Computed values

| Compound | Symmetry | System | experimental value | Method | Remark | Calculated band gap [eV] |
|---|---|---|---|---|---|---|
| Sc2Cu2Zn3 | C2/m | - | - | hybrid DFT (HSE06) | - | 0.00 |
| reidite (ZrSiO4) | I41/a | - | ZrSiO4 (body-centred tetragonal, I41/amd): band gap = 6.5 eV (approximate) | hybrid DFT (HSE06) | - | 5.94 |
| SrAu2ZnSn | I-4m2 | (100) surface, 4.4 Å film | - | DFT (r2SCAN) | - | 0.00 |
| triclinic ordered Hf₀.₅Ti₀.₅Te₃ | P1 | - | - | HSE12s | - | 0.00 |
| CuKTe | - | thin film exposing the (11-20) face, about 11 Å thick (on the ordered crystal's own axes), with Rb for the outermost K | - | HISS | - | 2.47 |
| orthorhombic CaKClBr₂ | Cmcm | - | - | hybrid DFT (HSE06) | - | 5.85 |
| hexagonal BN | P-6m2 | - | optical gap = 6.04 eV (deep-UV cryogenic micro-photoluminescence of the exciton) | evGW0@r2SCAN | - | 6.52 |
| ZnMgSr | - | thin film exposing the (001) face, about 8 Å thick (on the ordered crystal's own axes), with Ba for the outermost Sr | - | DFT (r2SCAN) | - | 0.00 |
| monoclinic Zn₂Ba₄PNAs₂ | Pm | - | - | hybrid DFT (HSE06) | - | 1.14 |
| orthorhombic Sn₄PbHgTeSSe₄ | Cmmm | - | - | DFT (LDA) | - | 0.00 |
| tetragonal Sc₂Sb | P4/nmm | (101) surface, 14.7 Å film | - | DFT (LDA) | - | 0.00 |
| monoclinic ordered Rb₀.₄Na₀.₆Br | C2/m | (010) surface, 6.7 Å film | - | DFT-PBEsol | - | 3.27 |
| orthorhombic Y₃Li₅ | Amm2 | - | - | HSE03 | doubtful | 0.00 |
| tetragonal Ni₄TiP₂ | P4₂/mnm | - | - | DFT (LDA) | - | 0.00 |
| NbSn2 | I4/mmm | (100) surface, 3.6 Å film | bulk NbSn2 (Fddd): band gap = 0 eV (a metal, no gap) | DFT (r2SCAN) | - | 0.00 |
| Ba2V2O7 | C2/m | - | Ba2V2O7 (P-1): band gap = 3.09 eV (powder, UV-visible absorption edge) | GW (G0W0 from r2SCAN) | - | 6.04 |
| TaMo2CN2 | P-6m2 | (11-20) surface, 4.3 Å film | - | HISS | - | 0.00 |
| trigonal Sn₂InPd₂Au | P-3m1 | (10-10) surface, 4.0 Å film | - | DFT-PBEsol | - | 0.00 |
| SnPbCd2Br4I4 | P-1 | - | - | hybrid DFT (HSE06) | - | 2.91 |
| hexagonal Zn₃PdY₃Ge₂ | P-62m | (10-10) surface, 17.8 Å film | - | v2-sregTM | - | 0.00 |
| InBiS2 | C2/m | (010) surface, 3.7 Å film | - | hybrid DFT (HSE06) | - | 1.19 |
| tetragonal Al₃Pd₂Nb | P4/mmm | - | - | WC | - | 0.00 |
| triclinic As₅P₃ | P1 | - | - | HSE06+D3(BJ) | - | 0.34 |
| Ti3Mo3Al2 | R32 | (10-10) surface, 10.2 Å film | - | HISS | - | 0.00 |
| tetragonal Pb₃Co₁₁Si₂ | P4/mmm | - | - | hybrid DFT (HSE06) | - | 0.00 |
| Ti4Pt5Zn | P4/mmm | (110) surface, 7.9 Å film | - | hybrid DFT (HSE06) | - | 0.00 |
| VNiGe | Pnma | (001) surface, 14.0 Å film | - | DFT-PBEsol | - | 0.00 |
| orthorhombic MoW₂Nb | Immm | (010) surface, 6.7 Å film | - | hybrid DFT (HSE06) | - | 0.00 |
| monoclinic Mg₂BN₂Br | C2/c | (001) surface, 12.2 Å film | - | DFT (LDA) | - | 3.20 |
| monoclinic Co₄W₃NbGe₄ | Pm | - | - | hybrid DFT (HSE06) | - | 0.00 |
| monoclinic Al₂B₄SbAs₅ | Cm | - | - | hybrid DFT (HSE06) | - | 0.00 |
| orthorhombic WHfMn₂O₈ | Cmmm | - | - | HSEsol | not the ground state | 2.49 |